Simulation summary

r2SCAN+SOC gives a substitutional lanthanum impurity at the barium site in BaPtZn (space group P6<sub>3</sub>/mmc) (on 1 of 8 sublattice sites) a substitution energy E<sub>sub</sub> of -0.4 eV. PBEsol gives a neutral missing lanthanum atom in La<sub>2</sub>Au<sub>3</sub>ZnGa<sub>4</sub> (space group P-4m2) (30 atoms per supercell) an electronic DOS in a window of about ±0.4 eV centered on the Fermi energy of 0.485 states/eV per atom. r2SCAN predicts that Zr<sub>3</sub>RuLiZn (space group I4/mmm) has an electronic DOS in a window of about ±0.4 eV centered on the Fermi energy of 0.680 states/eV per atom, an arithmetic mean of the Voigt and Reuss shear moduli of 51.29 GPa, a Hill-averaged Young's modulus of 133.4 GPa, a mixing enthalpy with respect to P4/mmm Zr<sub>3</sub>RuZn<sub>2</sub> and P4/mmm Zr<sub>3</sub>RuLi<sub>2</sub> of -43.88 meV per atom, a Poisson's ratio from the Hill-averaged bulk and shear moduli of 0.300 and a polycrystalline longitudinal sound velocity of 5.119 km s⁻¹. PBEsol gives CdSnBiSb (space group I2<sub>1</sub>2<sub>1</sub>2<sub>1</sub>) a ΔH<sub>f</sub> of 0.1 eV/atom. r2SCAN+SOC predicts that the (010) surface plane of Ca<sub>2</sub>AuGa (space group Amm2) (thickness t = 4.1 Å) (remark: doubtful) has an electronic DOS in a window of about ±0.2 eV centered on the Fermi energy of 0.603 states/eV per atom. vdW-DF3-opt1 predicts that the (100) surface plane of Ag<sub>2</sub>Zn<sub>2</sub>Sn (space group P4/mbm) (thickness t = 3.9 Å) (remark: doubtful) has a workfunction of 4.2 eV. vdW-DF-cx gives the (100) surface plane of HfWO<sub>4</sub> (space group P4/nmm) (thickness t = 7.1 Å) (remark: doubtful: it includes the strain energy of another functional's geometry) a surface energy γ of 1.4 J/m^2. PBEsol gives Ag substituting for Ni (site 3 of 3) in Sc3Ni7B2 (space group C2/m) (1 in 21) an a of 8.476 Å, a b of 4.900 Å, a cell length c of 7.480 Å, a mean dopant-site bond length (CN = 2) of 2.233 Å and a volume change per atom of 1.971 %. r2SCAN gives the (110) surface of Au2Al (space group Fm-3m) (12.7 Å film) a surface energy γ of 0.9 J/m^2. PBEsol gives neutral oxygen in an interstitial position in Sc<sub>2</sub>PdCu (space group Fm-3m) (pure-element reservoirs, 32-atom supercell) a formation energy of -4.0 eV. r2SCAN+D3(BJ) predicts that the (100) surface plane of RuNbO<sub>4</sub> (space group P-42<sub>1</sub>m) (thickness t = 9.6 Å) has an E<sub>vac</sub> − E<sub>CBM</sub> of 6.3 eV. LDA gives a neutral Pd vacancy in PdRh2Se4 (space group I41/amd) (28-atom cell, from the pure elements) (remark: doubtful: it includes the strain energy of another functional's geometry) a formation energy of 1.1 eV. Experimentally, GaAl2N3 (alloy, P63mc) has a band gap of 4.87 eV (film, optical transmittance and reflectance). sX-LDA predicts that the (10-10) surface plane of GaAl<sub>2</sub>N<sub>3</sub> (space group P31m) (thickness t = 14.1 Å) has a calculated electronic band gap of 3.5 eV. r2SCAN predicts that the (100) surface plane of Ti<sub>2</sub>Te<sub>3</sub> (space group C2/m) (thickness t = 12.0 Å) has an electronic DOS in a window of about ±0.2 eV centered on the Fermi energy of 0.642 states/eV per atom. HSE06 predicts that the (10-10) surface plane of La<sub>2</sub>RuCo<sub>3</sub> (space group P6<sub>3</sub>/mmc) (thickness t = 13.3 Å) (remark: doubtful) has a workfunction of 2.3 eV. r2SCAN+rVV10 gives the (010) surface plane of MnSbS<sub>2</sub>Cl (space group Pnma) (thickness t = 3.8 Å) (remark: not the ground state) an E<sub>vac</sub> − E<sub>CBM</sub> of 4.0 eV. r2SCAN gives Y3Pd12In (space group P4/mmm) an electronic DOS in a window of about ±0.4 eV centered on the Fermi energy of 0.555 states/eV per atom. LDA gives a neutral missing nitrogen atom (next to 2 S) in VS<sub>2</sub>N<sub>3</sub>Cl<sub>2</sub> (space group P-1) (32 atoms per supercell) a net μ<sub>spin</sub> per cell of 1 Bohr magnetons and a highest spin magnetic moment among all atomic sites of 0.431 Bohr magnetons. PBEsol gives a substitutional cadmium impurity at the magnesium site in MgYNiCu (space group F-43m) (on 1 of 8 sublattice sites) an electronic DOS in a window of about ±0.4 eV centered on the Fermi energy of 0.663 states/eV per atom. HSE06 gives the (001) surface plane of lithium tungstate(IV) (thickness t = 12.5 Å) a calculated lowest direct band-gap energy E<sub>dir</sub> of 5.502 eV. r2SCAN predicts that the (100) surface of CoPt2Ni (space group I4/mmm) (3.8 Å film) has an electronic DOS in a window of about ±0.2 eV centered on the Fermi energy of 0.953 states/eV per atom, a near-E<sub>F</sub> spin polarization of -64.84 % and a highest spin magnetic moment among all atomic sites of 2.301 Bohr magnetons. r2SCAN predicts that In3Te (space group R-3m) has an a of 4.181 Å, a cell length c of 23.39 Å, a mass density of 6.639 g/cm3, a mean nearest-neighbour distance of 3.097 Å and a separation of the closest pair of atoms of 3.091 Å. PBEsol predicts that the (010) surface of Cs2BaCd2Se4 (space group C2/m) (8.9 Å film) has an E<sub>vac</sub> − E<sub>CBM</sub> of 2.8 eV. PET-OMAD-S (machine-learned potential) gives Mo<sub>3</sub>N<sub>2</sub> (space group R-3c) a softest optical mode frequency at q = 0 (negative if unstable) of 130.1 cm^-1. SCAN+rVV10 gives Mo<sub>4</sub>S<sub>5</sub>Se<sub>2</sub>Te (space group Pm) (remark: doubtful) a CBM effective mass of 0.62 mₑ. r2SCAN+D3(BJ)-ATM+SOC predicts that CdHg<sub>6</sub>SeTe<sub>6</sub> (space group Imm2) (remark: doubtful: it includes the strain energy of another functional's geometry) has a ΔH<sub>f</sub> of -0.3 eV/atom. In experiments on undoped TaNO (P21/c), the band gap is 2.5 eV (approximate value). HSE06 gives a substitutional phosphorus impurity at the nitrogen site in β-TaNO (space group P2<sub>1</sub>/c) (12.5% P-doped) a calculated largest eigenvalue gap in the neighborhood of the Fermi level of 2.172 eV and a calculated energy separation between the highest filled and lowest empty states of 2.172 eV. r2SCAN predicts that the (010) surface of SrBiO2Br (space group P21/m) (10.6 Å film) has a surface energy γ of 0.5 J/m^2. PBEsol gives a neutral Ta vacancy (site 1 of 5) in Ta5C2N3 (space group Cm) (30-atom cell) an electronic DOS in a window of about ±0.4 eV centered on the Fermi energy of 0.421 states/eV per atom. SG4 predicts that AgCu<sub>6</sub> (space group Immm) has an electronic DOS in a window of about ±0.2 eV centered on the Fermi energy of 0.280 states/eV per atom. r2SCAN predicts that the (110) surface plane of Hf<sub>5</sub>C<sub>4</sub>N (space group C2/m) (thickness t = 12.3 Å) has a workfunction of 3.6 eV. HSE06 predicts that NaLiPbGeCl<sub>6</sub> (space group R3) has a mixing enthalpy with respect to R3 Li<sub>2</sub>PbGeCl<sub>6</sub> and R3 Na<sub>2</sub>PbGeCl<sub>6</sub> of -0.752 meV per atom.